Calculated properties

crystal	space group	system	observed	method	remark	result
Heusler VNi2Al	-	-	-	r2SCAN	-	density of states within about 0.4 eV of the Fermi level 0.924 states/eV per atom
minium (Pb3O4)	-	Zr_{Pb} (6-fold site), 1 in 12	-	r²SCAN+rVV10	-	substitution energy -7.6 eV
MgZnMo2N4	P-3m1, #164	P_{N} (next to 3 Mg and 3 Mo), 1 in 16	-	PBEsol	-	calculated widest gap near the Fermi level 0.469 eV; calculated gap between filled and empty levels 0.469 eV
Rb2NiCl5(100) surface	I4mm, #107	7.0 Å film	-	PET-OMat-S (machine-learned potential)	-	surface energy 0.1 J/m2
hcp Hf	P63/mmc	(0001) surface, 10.0 Å film	-	LDA	-	surface energy 2.0 J/m2
LuFe4B	P6/mmm, #191	neutral Lu_{Fe} (12-fold site), 36-atom cell	-	r2SCAN	-	density of states within about 0.4 eV of the Fermi level 0.519 states/eV per atom; spin polarisation near the Fermi level -28.20 %; net spin moment of the cell 47.59 μB; largest spin moment on one atom 2.766 μB
SnAs	-	slab cut parallel to the (110) plane, about 12 Å thick, with Al for the outermost Sn	-	r2SCAN	-	work function 4.6 eV
Zr2In	C2/m, #12	-	-	PET-MAD-S 1.6 (machine-learned potential)	-	volume 23 Å³/atom
Ta2RuSi2	C2/m, #12	-	-	r2SCAN	-	shortest distance between two atoms 2.284 Å
CaPb2Te3(010) surface	Immm, #71	6.4 Å film	-	LDA	-	ionization energy 4.9 eV
HfZrMo	-	slab cut parallel to the (100) plane, about 8 Å thick, with Sc for the outermost Zr	-	PBEsol	-	density of states within about 0.2 eV of the Fermi level 1.366 states/eV per atom
MnAuO3(100) surface	P21/m, #11	17.8 Å film	-	PBEsol	not the ground state	work function 5.7 eV
TiSnTaSe6	P3m1, #156	Pb_{Sn}, 1 in 4	-	PET-OMat-S (machine-learned potential)	doubtful: it includes the strain energy of another functional's geometry	substitution energy 1.1 eV
HfPd2Au(110) surface	P4/mmm, #123	4.8 Å film	-	HSE06	-	calculated band gap 0.0 eV
PtSnTe	Pca21, #29	neutral v_{Sn}, 24-atom cell	-	r2SCAN	doubtful: the average over energy may be far from the value at the Fermi level itself, and can even change the other way	density of states within about 0.4 eV of the Fermi level 0.248 states/eV per atom
α-cristobalite GeO2	-	-	GeO2 (rutile, P42/mnm): band gap 4.68 eV (10 K, optical absorption)	DD-r²SCANH	-	calculated widest gap near the Fermi level 7.516 eV; calculated gap between filled and empty levels 7.516 eV
YMn2GeSi	-	slab cut parallel to the (100) plane, about 8 Å thick, with Re for the outermost Mn	-	r2SCAN	-	work function 4.4 eV
SmNi2B2C	I4/mmm	-	-	HSE06	-	calculated band gap 0.0 eV
LaGa2Ge2	P-3m1, #164	neutral v_{Ga}, 30-atom cell, from the pure elements	-	r²SCAN+D3(BJ)	doubtful: it includes the strain energy of another functional's geometry	formation energy 0.8 eV
Mg5Cu(10-10) surface	P-62m, #189	13.8 Å film	-	TM	doubtful: it includes the strain energy of another functional's geometry	surface energy 1.0 J/m2
Bi3AsSe2	C2/c, #15	neutral v_{Bi} (site 2 of 2), 36-atom cell	-	r²SCAN+SOC	doubtful: the cells may differ in a second way, such as a distortion that only some of them made, so their differences needn't come from the stated change	density of states within about 0.4 eV of the Fermi level 0.349 states/eV per atom
Ni9In2Sn	P4/mmm, #123	Zn_{Ni} (site 1 of 4), 1 in 36	-	PBEsol	-	substitution energy -0.1 eV
NiAs-type BaO(11-20) surface	P63/mmc, #194	15.0 Å film	-	HSEsol	doubtful: it includes the strain energy of another functional's geometry	surface energy 0.7 J/m2
Pb2SnS2Te(10-10) surface	P-3m1, #164	3.7 Å film	-	SCAN+rVV10	doubtful: the cell's symmetry or starting geometry may have kept it from a lower structure	electron affinity 3.9 eV
LuRhSn	P31m, #157	Pt_{Rh} (next to 6 Lu and 3 Sn), 1 in 9	-	r2SCAN	-	substitution energy -0.9 eV
Ga2Se2Te	I41md	Sb substituting for Se, 1 in 12	-	PBEsol	-	substitution energy 1.7 eV
Cr3Mn4(101) surface	I4/mmm, #139	8.2 Å film	-	rev-vdW-DF2	-	density of states within about 0.2 eV of the Fermi level 1.379 states/eV per atom
Ca6Mg5Al(001) surface	Immm, #71	8.2 Å film	-	PBEsol	-	surface energy 0.7 J/m2
Ta4WCr	P4/mmm, #123	neutral v_{Cr}, 24-atom cell	-	HSEsol	-	density of states within about 0.4 eV of the Fermi level 0.787 states/eV per atom
GaAlS3	Pnma	(010) surface, 5.3 Å film	-	r2SCAN	-	surface energy 0.5 J/m2
CaPtAs(11-20) surface	P-6m2, #187	10.5 Å film	-	LDA	-	work function 4.3 eV
CdTe(100) surface	Pbca, #61	7.8 Å film	-	HSE06	-	mean distance to the nearest neighbour 2.836 Å; distance between the film's outermost nuclei 3.918 Å; shortest distance between two atoms 2.836 Å